Computed values

* Ti₂CoAl₃ in Cmmm: LDA (remark: doubtful) formation enthalpy -0.40 eV/atom
* MnCo₂Al in P4₂/mmc: mBEEF (remark: doubtful: it includes the strain energy of another functional's geometry) formation enthalpy -0.41 eV/atom; vs measured: MnCo2Al (alloy, Pm-3m): formation enthalpy -110.4 kJ/mol (298 K, high-temperature direct synthesis calorimetry)
* Hf₂In₂C in R-3m: HSE06 (remark: doubtful: it includes the strain energy of another functional's geometry) formation enthalpy -0.62 eV/atom
* In₂VF₆ in C2/m, moments aligned ferromagnetically: r2SCAN (remark: doubtful: it includes the strain energy of another functional's geometry) formation enthalpy -2.57 eV/atom